Simulation summary

With PW91, we obtain for a nanosheet of carbon a workfunction of 4.30 eV.

With DFT-PBEsol, we obtain for an Au3In(1 0 0) slab [I4/mmm, no. 139] (8.3 Å film) (remark: doubtful) a density of states N(E) averaged over approximately E_F ± 0.2 eV of 0.341 states/eV per atom.

Calculations on a Ge substitutional on Sb in breithauptite (nickel antimonide) [P63/mmc, no. 194] (1 in 16) with DFT-r2SCAN yield a substitution energy E_sub of 0.18 eV.

Calculations on a Co substitutional on Si (next to 4 Si) in CSi3 [P-4m2, no. 115] (1 in 24) with vdW-DF-cx yield a density of states N(E) averaged over approximately E_F ± 0.4 eV of 0.222 states/eV per atom.

Calculations on ordered Si1.75Ge1.25N4 [P1, no. 1] with DFT-PBEsol (remark: doubtful) yield a ΔH_f of -0.82 eV per atom.

With DFT-r2SCAN, we obtain for La3ScGa2Te9 [P31m] (remark: doubtful: it includes the strain energy of another functional's geometry) a ΔH_f of -1.14 eV per atom.

Calculations on a thin film exposing the (001) face of nickel(II) oxide (about 8 Å thick) with DFT-PBE (remark: not the ground state) yield a workfunction of 4.40 eV.

With HSE06@PBE, we obtain for a Pb2P2S7(0 0 1) slab [C2, no. 5] (21.8 Å film) a calculated E_g (direct) of 2.948 eV.

With DFT-PBEsol, we obtain for an InBNSb(11-20) slab [P3m1, no. 156] (5.4 Å film) a surface energy of 0.48 J m-2.

With DFT-r2SCAN, we obtain for the (101) surface of TiSb2 [I4/mcm] (4.3 Å film) a density of states N(E) averaged over approximately E_F ± 0.2 eV of 0.918 states/eV per atom.

Calculations on ordered Ge0.3Si0.7 [Cm, no. 8] with DFT (LDA) yield a lattice parameter a of 12.80 Å, a lattice constant b of 3.864 Å and a c of 9.452 Å.

Calculations on ordered Cd0.6Hg0.4S0.2Te0.8 [Cm, no. 8] with revTPSS (remark: doubtful: it includes the strain energy of another functional's geometry) yield an alloy formation enthalpy from the Imm2 parent compounds Hg5STe4 and Cd5STe4 of 6.744 meV per atom.

Calculations on EuAl2Si2 [P-3m1, no. 164] with DFT-PBE yield a lattice parameter a of 4.192 Å, a c of 7.002 Å, a density of 4.084 g cm⁻³, an average distance from each atom to its closest neighbor of 2.627 Å and a shortest interatomic contact of 2.522 Å. When it is measured, a = 4.18, c = 7.252 Å (295 K, powder X-ray diffraction).

With PBE+D3(BJ), we obtain for In4Al2Se3S3 [Cm, no. 8] a cell volume per atom of 23.5 Å3/atom.

With DFT-r2SCAN, we obtain for a neutral Zn antisite on the Cd site in ordered Cd0.5Zn0.5S [P-4m2, no. 115] (32-atom cell) an average outward breathing displacement of the defect's nearest neighbours of -0.163 Å and a max. displacement of host atoms of 0.163 Å.

Calculations on a neutral missing Li atom in ilmenite-type lithium tantalate (40-atom cell, from the pure elements) with DFT-PBEsol yield a ΔE_f of 5.59 eV.

Calculations on GeSi5 [P21/m] with DFT-r2SCAN yield a lattice parameter a of 5.465 Å, a lattice constant b of 3.873 Å, a c of 11.62 Å, a density of 2.877 g cm⁻³, an average distance from each atom to its closest neighbor of 2.358 Å and a β (conventional cell) of 90.00 °.

Calculations on Y2ScInN4 [R-3m] with DFT-PBEsol yield a m_h* (harmonic average over directions) of 0.545 mₑ, a Voigt–Reuss–Hill shear modulus of 108.6 GPa, a Hill-averaged Young's modulus of 271.5 GPa, a C11 of 347.5 GPa and a C12 of 106.4 GPa.

With vdW-DF-cx, we obtain for CaMgF4 [P4/mmm, no. 123] a cell volume per atom of 12.0 Å3/atom.

With DFT-r2SCAN, we obtain for a Mg substitutional on Ag (site 3 of 3) in dyscrasite (Ag3Sb) [Pmm2, no. 25] (8.33% Mg) a density of states N(E) averaged over approximately E_F ± 0.4 eV of 0.296 states/eV per atom.

Calculations on a nanosheet of WSSe [P-3m1, no. 164] (1 layer) with PBE+D3(BJ) (remark: doubtful) yield a conduction band minimum below the vacuum level of 3.97 eV.

Calculations on a neutral missing Ge atom in germanium nitride [I-43d, no. 220] (28-atom cell, N-rich) with DFT-PBEsol yield a ΔE_f of 7.86 eV.

Calculations on HfTaNbC3 [Imm2, no. 44] with DFT-PBEsol yield a ΔH_f of -0.80 eV per atom.

With DFT-PBE, we obtain for the (111) surface of Cs2SnI6 [Fm-3m] (20.9 Å film) an average distance from each atom to its closest neighbor of 3.190 Å, a film thickness (nucleus to nucleus) of 17.30 Å and a shortest interatomic contact of 2.898 Å.